A sheet of Pt3SeS5 was studied in RPBE, where its theoretical lowest direct bandgap equals 1.934 eV.

Gd2Au2GaSb [P-6m2] was studied in PBE+U (remark: doubtful), where its spin polarization around the Fermi energy equals 10.52 %.

ordered CsCl0.5Br0.5 [P4mm] was studied in DFT (PBE), where its ΔHf equals -1.9 eV/atom.

WO3 [Pm-3m] (-2% [110] uniaxial strain) was studied in DFT (PBEsol), where its E_strained − E_unstrained equals 4.091 meV per atom and its uniaxial stress (tension positive) equals -4.612 GPa.

Ni4ZnAl3 [P4/mmm] was studied in DFT (PBE), where its D(E) averaged from about 0.2 eV below to about 0.2 eV above EF equals 0.475 states/eV per atom.

Within PET-OMat-S (machine-learned potential), Fe2Au3Ni3 [Pmmm] is found to have a frequency of the lowest Γ-point optical mode (negative values denote imaginary frequencies) of 64.00 cm^-1.

Within DFT (PBE), BaS2 [C2/c] (+6.75% shear, axes [100] and [010]) (remark: without LO-TO splitting) is found to have a highest-frequency Γ mode without LO–TO splitting of 457 cm^-1. Measurements on BaS2 (C2/c) find a highest zone-centre phonon of 474 cm⁻¹ (nanostructure, Raman).

Mo3FeN4 [P2/m] (+1.5% uniaxial strain along [010]) was studied in DFT (PBE), where its net magnetization equals 0.3 μB per atom.

Within DFT (PBEsol), Co2AgAl3 [Cm] (at 3 GPa) is found to have an average volume per atom of 13 Å3/atom.

Within DFT-LDA, ordered Hf0.5Ti0.5WSi2 [Pm] is found to have a D(E) averaged from about 0.2 eV below to about 0.2 eV above EF of 0.634 states/eV per atom.

Within DFT (PBEsol), Si3C2Ge [Cm] is found to have a D(E) averaged from about 0.4 eV below to about 0.4 eV above EF of 0.175 states/eV per atom.

MgBi2TiO6 [R-3] (+0.5% biaxial strain parallel to (0001)) was studied in HSE06 hybrid DFT, where its theoretical energy band gap equals 3.7 eV.

Within DFT (PBEsol), a 2D sheet of CdGeI4 is found to have a frequency of the lowest Γ-point optical mode (negative values denote imaginary frequencies) of 39.74 cm^-1.

Within PBE+D3(BJ), PtSSe [P1] is found to have an average volume per atom of 19 Å3/atom.

Within HSE06@PBE, CaPbZr2S6 [Pmm2] is found to have a theoretical lowest direct bandgap of 1.974 eV.

Within DFT (PBEsol), MgGaAlO4 [Imma] (+1.5% biaxial strain in the (001) plane) is found to have a conduction-band effective mass of 0.32 m_0.

Within r2SCAN meta-GGA, NiAs-type MnSe (+1% [1-100] uniaxial strain) is found to have a net magnetization of 0.0 μB per atom.

ordered WGe0.5Si0.5O4 [Pmmm] was studied in DFT (PBEsol), where its average volume per atom equals 10 Å3/atom.

ordered Sn0.5Si0.5O2 [F-43m] was studied in DFT (PBE), where its theoretical energy band gap equals 2.8 eV.

Within SevenNet-l3i5 (machine-learned potential), Li2NF [P-6m2] (remark: without LO-TO splitting) is found to have a highest-frequency Γ mode without LO–TO splitting of 1391 cm^-1.

Li4Mg2PbSn [R-3m] (-3% uniaxial strain along [0001]) was studied in r2SCAN meta-GGA, where its average volume per atom equals 18 Å3/atom.

Cd6Se5Te [Cm] (-1.6% biaxial strain parallel to (100)) was studied in bond-order (force field), where its average volume per atom equals 28 Å3/atom.

LaIr3B2 [P6/mmm] was studied in MACE-MPA-0 (machine-learned potential), where its average volume per atom equals 14 Å3/atom. Experimentally, it has a volume of 13.82 Å³/atom (diffraction).

Within MACE-MPA-0+D3(BJ) (machine-learned potential), CuBiAsCl [R3m] (at 1 GPa) is found to have an average volume per atom of 25 Å3/atom.

Within PET-OMAD-S (machine-learned potential), Zr4O7Te [Pmm2] (-2.4% [010] uniaxial strain) is found to have an average volume per atom of 14 Å3/atom.

MgZnO2 [Pmc21] (+3% uniaxial strain along [100]) was studied in PBEsol+D3(BJ), where its theoretical energy band gap equals 2.0 eV. When MgZnO2 (alloy, P63mc) is measured, the band gap is 4.5 eV (film).

Cd2Bi [P63/mmc] (at 6 GPa) was studied in r2SCAN meta-GGA, where its D(E) averaged from about 0.2 eV below to about 0.2 eV above EF equals 0.387 states/eV per atom.

ordered In0.5Ga0.5P0.5Sb0.5 [P3m1] (-1.2% biaxial strain parallel to (0001)) was studied in PBE+D3(BJ), where its E_strained − E_unstrained equals 3.637 meV per atom and its average in-plane stress (σxx + σyy)/2 (tensile > 0) equals -1.644 GPa.

Li2MgMn3O8 [R-3m] was studied in HSEsol, where its maximum local spin moment equals 3.039 μB. In the lab, Li2MgMn3O8 (cation-ordered cubic spinel, P4332) shows an ordered moment of 3 μB (powder, for Mn, 1.8 K, SQUID magnetisation isotherm up to 7 T).

ordered In0.5Ga0.5Se [R3m] (+4.5% [1-100] uniaxial strain) was studied in PBE0@PBE (remark: doubtful: a single step from semilocal orbitals may not be sound here), where its theoretical energy band gap equals 1.0 eV.

Within AM05, SnGeTe2 [P4/mmm] (+2% biaxial strain in the (001) plane) is found to have an E_strained − E_unstrained of 9.790 meV per atom and an average in-plane stress (σxx + σyy)/2 (tensile > 0) of 2.587 GPa.

Within PBE+D3(BJ), BiSbS3 [R3m] is found to have a bulk elastic modulus of 38 GPa.